DFT results

Task: estimate the HSE12 result for Ti5Cu3 (Im-3m).
Answer: computed electronic band gap 0.00 eV

Q: What does hybrid DFT (HSE06) give for Zr2WGe2Si4 (C222)?
A: The computed electronic band gap is 0.00 eV.

Task: estimate the hybrid DFT (HSE06) result for Zr2Ru3IrSi3 (Amm2).
Answer: computed electronic band gap 0.00 eV

Q: What does r2SCAN+rVV10 give for orthorhombic Nb-Cr compound Nb5Cr (#65) (at 10 GPa)?
A: The computed electronic band gap is 0.00 eV.

Q: What does r2SCAN+rVV10 give for tetragonal Ni-Au compound NiAu3 (#123) (-1.5% biaxial strain in the (001) plane)?
A: The computed electronic band gap is 0.00 eV.

Task: estimate the hybrid DFT (HSE06) result for tetragonal Hf-Cd compound Hf5Cd (#123) (+1% uniaxial strain along [100]).
Answer: computed electronic band gap 0.00 eV

Q: What does HISS give for Pd5Ag3 (Cmmm) (+1.6% uniaxial strain along [010], other dimensions held)?
A: The computed electronic band gap is 0.00 eV.

Q: What does mTASK give for Rb2Au2SeS3 (Amm2)?
A: The computed electronic band gap is 1.82 eV.

Task: estimate the DFT (PBEsol) result for hexagonal potassium zinc arsenide (KZnAs) (#187).
Answer: computed electronic band gap 0.32 eV

Q: What does GW (G0W0 from r2SCAN) give for monoclinic Pb3SnF4Br4 (#8) (-1.6% uniaxial strain along [010])?
A: The computed electronic band gap is 3.73 eV.

Task: estimate the DFT (r2SCAN) result for monoclinic Ge3HfO8 (#10).
Answer: computed electronic band gap 2.25 eV

Q: What does DSH give for KZn2AlS4 (I-42m)?
A: The computed electronic band gap is 3.62 eV.

Task: estimate the rMS-RPBEl result for rhombohedral indium gallium antimonide (InGa5Sb6) (#146) (+2% biaxial strain in the (0001) plane).
Answer: computed electronic band gap 0.00 eV

Q: What does hybrid DFT (HSE06) give for trigonal zirconium niobium telluride (ZrNb2Te6) (#162) (on the lattice of ZrTi2Te6)?
A: The computed electronic band gap is 0.00 eV.

Q: What does DFT (r2SCAN) give for tetragonal barium hafnium nitride (BaHfN2) (#129) (remark: doubtful: two programs disagree under PBEsol)?
A: The computed electronic band gap is 1.66 eV.
When BaHfN2 (P4/nmm) is measured, the band gap is 2.17 eV (polycrystal, optical absorption edge).

Q: What does hybrid DFT (HSE06) give for Y3GeTe2 (C2/m)?
A: The computed electronic band gap is 0.00 eV.

Q: What does PBEsol+DMFT give for delafossite CuAlO2 (R-3m)?
A: The computed electronic band gap is 4.01 eV.

Q: What does hybrid DFT (HSE06) give for low quartz (silicon(IV) oxide) (+2.25% shear strain between [1-100] and [0001])?
A: The computed electronic band gap is 7.66 eV.
Experimentally, unstrained SiO2 (quartz, P3121) has a band gap of 9.0 eV (approximate).

Task: estimate the hybrid DFT (HSE06) result for orthorhombic Ti-Ru compound TiRu (#62).
Answer: computed electronic band gap 0.00 eV
As measured, TiRu (B2, Pm-3m) has a band gap of 0 eV (a metal, no gap).

Task: estimate the LDA (VWN) result for orthorhombic Ta-Ti-Ni-Al compound TaTi2Ni6Al3 (#71).
Answer: computed electronic band gap 0.00 eV

Task: estimate the DFT (r2SCAN) result for pyroxene-type GaBiO3 (+2.4% uniaxial strain along [001]).
Answer: computed electronic band gap 2.43 eV

Task: estimate the DD-RSH-CAM result for zinc metagermanate ilmenite.
Answer: computed electronic band gap 6.05 eV

Q: What does DFT (r2SCAN) give for KBiTe2 (R-3m)?
A: The computed electronic band gap is 1.41 eV.

Q: What does hybrid DFT (HSE06) give for Y2CuAu (Fm-3m) (on the lattice of Y2CuGa)?
A: The computed electronic band gap is 0.00 eV.

Task: estimate the HISS result for cubic titanium gold nitride (Ti3AuN) (#221).
Answer: computed electronic band gap 0.00 eV

Q: What does SCAN give for B2 PdAl (Pm-3m) (+2.25% shear strain between [110] and [001])?
A: The computed electronic band gap is 0.00 eV.

Q: What does HISS give for TiGeSi (Imm2)?
A: The computed electronic band gap is 0.00 eV.

Task: estimate the HISS+SOC result for orthorhombic Hf3CO2 (#71) (+2% biaxial strain in the (001) plane).
Answer: computed electronic band gap 0.00 eV

Task: estimate the hybrid DFT (HSE06) result for rhombohedral Zn3Mg2SSe4 (#160) (-0.8% biaxial strain in the (10-10) plane).
Answer: computed electronic band gap 2.65 eV

Q: What does hybrid DFT (HSE06) give for orthorhombic Ta-Ti-Mo compound TaTi3Mo4 (#25) (on the lattice of TaW3Mo4)?
A: The computed electronic band gap is 0.00 eV.

Q: What does HSEsol+SOC give for tetragonal Ta-Pd compound Ta2Pd (#129)?
A: The computed electronic band gap is 0.00 eV.

Task: estimate the rMGGAC result for InP (P42/mnm).
Answer: computed electronic band gap 2.03 eV
In experiments on InP (sphalerite, F-43m), the band gap is 1.3 eV.